First-principles data

* CrAlH6 [R-3, rhombohedral]: HSE12s net spin moment 0.38 μB/atom
* MgAgSe2O6 [C2/m, monoclinic], +1.2% uniaxial strain along [100]: r²SCAN wavenumber of the lowest-lying optical phonon at the Brillouin zone centre (negative if imaginary) 100.2 cm-1
* delafossite AgInO2, +1.2% uniaxial strain along [1-100]: HSEsol calculated band gap 1.63 eV; vs lab value: unstrained AgInO2 (3-layer polytype, R-3m): band gap = 2.05 eV (powder, diffuse reflectance)
* Ba2TiMnSe6 [P-3m1], +1.5% biaxial strain in the (0001) plane: GGA-PBEsol (remark: not the ground state) volume per atom 24.7 Å³ per atom
* Ta3Mo4 [R-3m, rhombohedral]: GGA-PBEsol volume per atom 16.2 Å³ per atom
* BaRu2GeP [I4mm, tetragonal]: PET-OMat-S (machine-learned potential) single-crystal elastic constant C44 37.42 GPa, Poisson's ratio (Voigt–Reuss–Hill average) 0.247, polycrystalline P-wave velocity 4.132 km s⁻¹, aggregate shear-wave velocity VS 2.397 km s⁻¹, Debye temperature derived from elastic moduli 286.2 K
* Mg3Rh2PtIn3 [P-62m, hexagonal]: MS2 volume per atom 17.4 Å³ per atom
* Al4N3As [Cm, monoclinic]: GGA-PBEsol electronic DOS in a window of about ±0.2 eV centered on the Fermi energy 0.063 states/eV per atom
* Ti3Mo2 [I4/mmm, tetragonal]: HSE calculated band gap 0.00 eV
* BaAgSi2P3 [P21/m]: MS2 (remark: doubtful: it includes the strain energy of another functional's geometry) E_f -0.46 eV atom⁻¹
* LiZn3 [P63/mmc, hexagonal]: r2SCAN+SOC electronic DOS in a window of about ±0.2 eV centered on the Fermi energy 0.231 states/eV per atom
* Sr2LaYAg2Se6 [Cm, monoclinic]: GGA-PBEsol harmonic mean of the directional hole effective masses 0.324 m₀, arithmetic mean of the Voigt and Reuss shear moduli 24.98 GPa, Hill-averaged Young's modulus 64.66 GPa, Poisson's ratio (Voigt–Reuss–Hill average) 0.294, polycrystalline P-wave velocity 3.839 km s⁻¹
* BeGeSb2 [I-42d, tetragonal]: PET-OMAD-S (machine-learned potential) single-crystal elastic constant C44 41.42 GPa, Poisson's ratio (Voigt–Reuss–Hill average) 0.249, polycrystalline P-wave velocity 4.240 km s⁻¹, aggregate shear-wave velocity VS 2.452 km s⁻¹, Debye temperature derived from elastic moduli 277.4 K
* TiTaMoRh [F-43m]: GGA-PBEsol E_f -0.47 eV atom⁻¹
* Al5P2As2Sb [R3m, rhombohedral], at 3 GPa: GGA-PBEsol wavenumber of the lowest-lying optical phonon at the Brillouin zone centre (negative if imaginary) 41.03 cm-1
* ScZnCoGa [F-43m, cubic]: PBEsol+SOC electronic DOS in a window of about ±0.2 eV centered on the Fermi energy 0.723 states/eV per atom